Li2O in Fm-3m / LAK / formation energy: -2.0 eV/atom; vs experiment: formation enthalpy = -598 kJ/mol (298 K, Kubaschewski thermochemical tables)
spinel tin nitride in Fd-3m, #227 / HSEsol / atomic volume: 13 Å³ per atom
NaFeO2 in Pna21 / GGA-PBE / theoretical direct band gap: 1.61 eV
xenotime erbium phosphate / r2SCAN0 / formation energy: -3.4 eV/atom; vs experiment: formation enthalpy = -1985 kJ/mol (powder, 298 K, oxide-melt drop solution calorimetry)
α-samarium in R-3m, #166 / B3LYP / length of lattice vector a: 3.719 Å / unit-cell edge length c: 26.628 Å; vs experiment: a = 3.629, c = 26.2 Å (rhombohedral)
NbIr in P4/mmm / r2SCANh / elastic stiffness coefficient c33: 504 GPa / elastic stiffness coefficient c44: 135 GPa / elastic stiffness coefficient c66: 46.2 GPa
chrysoberyl (beryllium aluminate) / BLYP / formation energy: -3.1 eV/atom; vs experiment: formation enthalpy = -2280 kJ/mol (298 K)
strontium lithium nitridoaluminate in P-1, #2 / r²SCAN / energy required to separate the solid into free neutral atoms: 5.07 eV/atom